{"formula": "H2AlCoO4", "sg": "Cm, no. 8", "xc": "optPBE-vdW", "remark": "doubtful", "m_h* (harmonic average over directions) [m0]": 4.705}
{"formula": "BaRhSbO6", "sg": "P312", "xc": "DFT-LDA", "formation energy from the elements [eV per atom]": -1.79}
{"formula": "AgGaSe2", "sg": "Pmn21, no. 31", "xc": "GAM", "mean atomic volume [Å3/atom]": 28.2, "measured": "AgGaSe2 (I-42d): volume 24.42 Å³/atom (diffraction)"}
{"formula": "In2GaAsSb2", "sg": "P-4m2", "case": "at 8 GPa", "xc": "HISS", "mean atomic volume [Å3/atom]": 27.0}
{"formula": "ordered Sr1.5Ca0.5Bi3", "sg": "C2, no. 5", "xc": "MACE-MPA-0 (machine-learned potential)", "polycrystalline shear wave velocity [km/s]": 1.441, "elastic Debye temperature θ_D [K]": 145.4}
{"formula": "ordered Mg0.25Cd0.5Zn0.25Se", "sg": "R3m, no. 160", "xc": "MACE-MPA-0 (machine-learned potential)", "isotropic shear modulus μ (Hill approximation) [GPa]": 15.88, "E_VRH [GPa]": 42.50, "c11 [GPa]": 69.77, "c12 [GPa]": 32.88, "c13 [GPa]": 28.08, "c33 [GPa]": 77.34}
{"formula": "GdGaO3", "sg": "R3c, no. 161", "xc": "MACE-MPA-0 (machine-learned potential)", "isotropic shear modulus μ (Hill approximation) [GPa]": 59.61, "E_VRH [GPa]": 153.6, "highest Γ-point phonon frequency of the simulation cell [cm⁻¹]": 664.5, "isotropic Poisson ratio (VRH)": 0.288, "polycrystalline longitudinal sound velocity [km/s]": 5.058, "polycrystalline shear wave velocity [km/s]": 2.758}
{"formula": "TaTiSi2As2", "sg": "P4mm, no. 99", "xc": "DFT (PBEsol)", "remark": "without LO-TO splitting", "maximum zone-center phonon frequency (no LO-TO splitting) [cm⁻¹]": 428}
{"formula": "Y4ZrAl5", "sg": "P4/mmm, no. 123", "xc": "PET-OMat-S (machine-learned potential)", "frequency of the lowest Γ-point optical mode (negative values denote imaginary frequencies) [cm⁻¹]": 66.35}
{"formula": "CaSn2", "sg": "P21/m, no. 11", "xc": "HISS", "density of states N(E) averaged over approximately E_F ± 0.4 eV [states/eV per atom]": 0.432}
{"formula": "Ba2Se3", "sg": "P-1, no. 2", "xc": "PET-OMat-S (machine-learned potential)", "remark": "doubtful: it relaxed to a cell whose proportions differ from the given one's by over 8%", "formation energy from the elements [eV per atom]": -1.60}
{"formula": "ScSbO4", "sg": "Cmmm", "xc": "r2SCAN meta-GGA", "bulk modulus B_0 [GPa]": 195}